Ca2AgAuCu2Si4 (space group C222, #21) by PET-OMat-S (machine-learned potential) → mean atomic volume 18 Å^3/atom
La2ZnPtO6 (space group R-3) by PBEsol → mean atomic volume 12 Å^3/atom
CuAl (space group P6/mmm, #191) by r2SCAN → mean atomic volume 15 Å^3/atom; vs measured: CuAl (C2/m): volume 14.03 Å³/atom (diffraction)
sulvanite-type Cu3VTe4 by r2SCAN → mean atomic volume 26 Å^3/atom
SrBi2O6 (space group P-31m), +4.5% biaxial strain in the (10-10) plane by vdW-DF-cx → mean atomic volume 18 Å^3/atom; vs measured: unstrained SrBi2O6 (P-31m): volume 15.77 Å³/atom (diffraction)
TiSi3O8 (space group C2/m, #12) by r2SCAN → mean atomic volume 8 Å^3/atom
Ba2Fe2Rh2SbAs3 (space group C2) by HSE06 → mean atomic volume 21 Å^3/atom
Be3Zn3S5Se (space group P3m1, #156), (0001) in-plane biaxial strain of +1% by r2SCAN → mean atomic volume 18 Å^3/atom
SiCO2Cl (space group C2/m, #12) by SevenNet-0 (machine-learned potential) → mean atomic volume 22 Å^3/atom
ZnSnO3 (space group C2/m, #12) by rVV10 → mean atomic volume 13 Å^3/atom
Hf3N2 (space group C2/m, #12) by HSE06+D3(BJ) → mean atomic volume 13 Å^3/atom
LaCu2InO4 (space group P-3m1, #164) by AM05 → mean atomic volume 16 Å^3/atom
S (space group Cmcm, #63), P = 4 GPa by LDA → mean atomic volume 19 Å^3/atom; vs measured: S (Fddd) at ambient pressure: volume 26.15 Å³/atom (293 K, diffraction)
delafossite PdCoO2, under uniaxial strain of +0.75% in the [1-100] direction by PBEsol → mean atomic volume 10 Å^3/atom
BaMg2Bi2 (space group I4/mmm, #139) by PBEsol → mean atomic volume 31 Å^3/atom; vs measured: BaMg2Bi2 (P-3m1): volume 33.63 Å³/atom (diffraction)
Al4BAs5 (space group R3m, #160) by r2SCAN → mean atomic volume 21 Å^3/atom
YScO2 (space group R-3m) by r2SCAN → mean atomic volume 17 Å^3/atom
Cd2Zn3S2Se3 (space group Imm2), +1% biaxial strain in the (001) plane by PBEsol → mean atomic volume 23 Å^3/atom
Zr6Si2Al (space group P-62m, #189) by r2SCAN → mean atomic volume 20 Å^3/atom
CaZn4Te5 (space group I-4m2, #119) by PET-OMAD-S (machine-learned potential) → mean atomic volume 31 Å^3/atom
Ca2ScRuO6 (space group Fm-3m) by PBEsol (remark: not the ground state; doubtful) → mean atomic volume 12 Å^3/atom
Cu3PSe4 (space group I-42m, #121) by r2SCAN → mean atomic volume 20 Å^3/atom; vs measured: Cu3PSe4 (Pmn21): volume 20.39 Å³/atom (diffraction)
Al4N3As (space group Pmm2) by HSE06 → mean atomic volume 13 Å^3/atom
ScZn2Si (space group P4/mmm, #123) by r2SCAN → mean atomic volume 16 Å^3/atom